Calculated properties

vdW-DF2 run on iron boride FeB₂ [P6/mmm, hexagonal], fixed AlB₂ cell finished: density of states within about 0.2 eV of the Fermi level = 0.732 states/eV per atom, mean Fermi velocity = 2.843 10⁵ m/s, spin polarisation near the Fermi level = -3.76 %, largest spin moment on one atom = 2.594 μB
PET-OMat-S+D3(BJ) (machine-learned potential) run on Cl [Cmce, orthorhombic], at p = 6 GPa finished: volume = 20 Å³ per atom; vs expt.: Cl (Cmce) at ambient pressure: volume = 27.53 Å³/atom (22 K, diffraction)
HISS run on intermetallic Mn₂AlZn [P4/mmm, tetragonal] (remark: doubtful) finished: elastic constant C44 = 74.94 GPa, Poisson's ratio (Hill average) = 0.200, longitudinal speed of sound in a polycrystal = 5.412 km/s, transverse speed of sound in a polycrystal = 3.314 km/s, elastic Debye temperature = 434.7 K
DFT (PBEsol) run on LiZnCdGaSe₄ [I4̄, tetragonal], (110) plane strained biaxially by +2.25% finished: volume = 25 Å³ per atom
optB88-vdW run on intermetallic Ag₂In₃Sn [C2/m, monoclinic] finished: volume = 24 Å³ per atom
MACE-MPA-0 (machine-learned potential) run on intermetallic Zr₂Co₂Sn [P4/mbm, tetragonal], [001] axis strained uniaxially by +3% finished: energy relative to the unstrained cell = 3.630 meV/atom, uniaxial stress, positive in tension = 2.104 GPa
MACE-MPA-0 (machine-learned potential) run on TlHBr₂ [I4/mcm, tetragonal] finished: bulk modulus = 15 GPa
PET-MAD-S 1.6 (machine-learned potential) run on body-centered cubic Ti finished: volume = 17 Å³ per atom; vs expt.: volume = 17.68 Å³/atom (298 K, diffraction)
HSE06 hybrid DFT run on manganese oxide Mn₂O₃ [R3̄, rhombohedral], (0001) biaxial strain, ε∥ = -3%, ε⊥ = 0 finished: largest spin moment on one atom = 4.665 μB; vs expt.: unstrained Mn2O3 (Pbca): ordered moment = 3.3 μB (for Mn, 2 K, neutron powder diffraction)
r2SCAN meta-GGA run on SrTaNO₂ [P4mm, tetragonal] finished: electron effective mass = 0.52 electron masses
HSE06 hybrid DFT run on hexagonal Laves phase Mn₂Co₃Ge [P6₃/mmc, hexagonal] finished: volume = 13 Å³ per atom
MACE-MPA-0 (machine-learned potential) run on potassium strontium oxide K₂SrO₂ [P3̄m1, trigonal] finished: bulk modulus = 13 GPa